Formula; Space group; Case; Theory; Result; experimental value
GaAlSb2; Pm; In substituting for Ga (site 2 of 3), 1 in 6; DFT-PBEsol; substitutional energy 0.17 eV; -
trigonal ordered Ga0.25Al0.75N; P3m1; -; DFT-r2SCAN; "lattice parameter along the a axis 3.125 angstrom; cell parameter along the c axis 10.07 angstrom"; -
orthorhombic Al2BaSi2; Pnma; (010) surface plane, 4.3 Å thick; DFT-PBE; "average nearest-neighbour interatomic distance 2.598 angstrom; slab thickness between the outermost nuclei 2.577 angstrom; shortest interatomic distance 2.442 angstrom"; -
hexagonal Y2MgTe4; P-6m2; -; DFT-PBE; "lattice parameter along the a axis 5.225 angstrom; cell parameter along the c axis 12.09 angstrom"; -
monoclinic ordered In0.2Ga0.8As; Cm; neutral In antisite on the Ga site (InGa) (site 2 of 4), 30-atom host supercell; PBE+rVV10L; theoretical occupied-unoccupied gap 0.000 eV; -
rhombohedral ordered Ga0.5In0.5N; R-3m; (10-10) surface plane, 3.6 Å thick; DFT-PBE; work function φ 5.27 eV; -
bixbyite In2O3; Ia-3; Cd substituting for In (site 2 of 2), 1 in 16; DFT-PBE; "theoretical largest E_g near the Fermi energy 0.748 eV; theoretical occupied-unoccupied gap 0.000 eV"; undoped In2O3 (Ia-3): optical gap 3.7 eV (roughly, the onset of strong absorption, above a weak onset, at an unstated temperature)
hexagonal ordered Ta0.5Nb0.5N; P-6m2; (11-20) surface plane, 8.9 Å thick; DFT-PBE; density of states N(E) averaged over approximately E_F ± 0.2 eV 0.359 states/eV per atom; -